DFT results

Calculations on wurtzite mercury(II) telluride with HSE12 yield a calculated direct band gap of 0.182 eV. Measurements on HgTe (zincblende, F-43m) find a band gap of 0.0 eV (298 K, zero-gap, direct).
With vdW-DF2, we obtain for trigonal H8TiN2F6 (space group P-3m1) an average volume per atom of 8.7 Å^3/atom. In experiments on it, the volume is 8.39 Å³/atom (diffraction).
Calculations on rhombohedral Ni5Fe3 (space group R-3m) (at 2.5 GPa) with PBEsol yield a length of lattice vector a of 2.458 angstrom, a lattice parameter c of 48.39 angstrom, a theoretical density of 9.072 g/cc and a mean NN distance of 2.455 angstrom.
Calculations on hexagonal GaNiMo4C2 (space group P-6m2) with SevenNet-0 (machine-learned potential) yield an average volume per atom of 12.8 Å^3/atom.
Calculations on tetragonal Sr2Ba2Se3Te (space group I4/mmm) (at 2 GPa) with PET-MAD-S 1.6+D3(BJ) (machine-learned potential) yield an average volume per atom of 33.4 Å^3/atom.
Calculations on trigonal elemental sulfur (S) (space group P3_221) (at 1 GPa) with PBEsol+D3(BJ) yield a mh* (harmonic average over directions) of 1.523 m0.
Calculations on monoclinic Co2Fe3Ti2 (space group Cm) with MACE-MPA-0 (machine-learned potential) yield a Voigt–Reuss–Hill shear modulus of 59.67 GPa, a Young's modulus E in the Hill approximation of 161.2 GPa, a ν_VRH of 0.351, an aggregate compressional wave velocity VP of 6.038 km s⁻¹, a transverse acoustic velocity vT in polycrystalline form of 2.892 km s⁻¹ and a Debye temperature derived from elastic moduli of 415.3 K.
Calculations on Sr2Cr2O5 (space group Pmmm) (spins alternating (001) planes) with r2SCAN yield an average volume per atom of 12.7 Å^3/atom.